Computed values

FeRuCo₂Ni₂ in Pc, (2,2) superlattice; DFT (PBE); cell volume per atom: 11.6 Å³/atom
Nb in Im-3m; DFT (PBE); cell volume per atom: 18.1 Å³/atom [observed: volume 17.98 Å³/atom (diffraction)]
ordered Hf₀.₅Zr₀.₅TiN in P2₁, (2,2) superlattice; DFT (PBE); cell volume per atom: 14.2 Å³/atom
DyLuIr₆B₄ in P6/mmm, (1,1) superlattice; DFT (PBEsol) (remark: doubtful: differences from other cells or methods may come from unequal k-meshes, smearings or other settings); cell volume per atom: 13.1 Å³/atom
ordered CaMgAsI₀.₅Br₀.₅ in Pmm2, (1,1) superlattice; DFT (PBEsol); cell volume per atom: 33.9 Å³/atom
WAl5 in P6322; LAK; cell volume per atom: 15.1 Å³/atom
TiWV₂O₈ in P2, (2,2) superlattice; PET-OMat-S (machine-learned potential); cell volume per atom: 11.1 Å³/atom
ordered Si₀.₃₇₅Ge₀.₃₇₅Sn₀.₂₅ in Pm, (1,1) superlattice; DFT (PBEsol); cell volume per atom: 24.4 Å³/atom
ordered LiBr₀.₅Cl₀.₅ in R3̄m, (1,1) superlattice; PET-MAD-S 1.6 (machine-learned potential); cell volume per atom: 18.6 Å³/atom
CdTiCSe in Pmm2; DFT-LDA; cell volume per atom: 18.8 Å³/atom
Janus SnSSe in P3m1; DFT-LDA; cell volume per atom: 22.9 Å³/atom
PdNiZn₂ in Pmmm; DFT (PBE); cell volume per atom: 13.3 Å³/atom
ordered HfSTe₀.₅Se₀.₅ in Cm, (1,1) superlattice; rev-vdW-DF2; cell volume per atom: 25.2 Å³/atom
ordered In₀.₅Al₀.₅Sb in R3m; PBE+D3(BJ); cell volume per atom: 32.1 Å³/atom
WMo2 in Fmmm; DFT (PBEsol); cell volume per atom: 15.5 Å³/atom
MgGeAsP in P4̄, (2,2) superlattice; DFT (PBEsol); cell volume per atom: 23.3 Å³/atom
CsKPtC₂ in P2/m, (1,1) superlattice; DFT (PBEsol); cell volume per atom: 26.2 Å³/atom
HfVRe in Imma; BLYP; cell volume per atom: 17.3 Å³/atom
Mn₂CuCoSnGe in P3m1, (2,2) superlattice; PET-OMat-S (machine-learned potential); cell volume per atom: 14.2 Å³/atom
polar orthorhombic ZrO₂; PET-OMAD-S+D3(BJ) (machine-learned potential); cell volume per atom: 11.0 Å³/atom [observed: volume 11.28 Å³/atom (diffraction)]
ordered Sc₀.₂₅In₀.₅Ga₀.₂₅N in R3̄m; SevenNet-l3i5 (machine-learned potential); cell volume per atom: 11.9 Å³/atom
ordered Hf₀.₅Zr₀.₅N in P6̄m2; DFT (PBE); cell volume per atom: 11.9 Å³/atom
Zn3SSeTe in Cm; vdW-DF-cx; cell volume per atom: 23.9 Å³/atom
Al3PAs2 in I-4m2; MACE-MPA-0 (machine-learned potential); cell volume per atom: 22.4 Å³/atom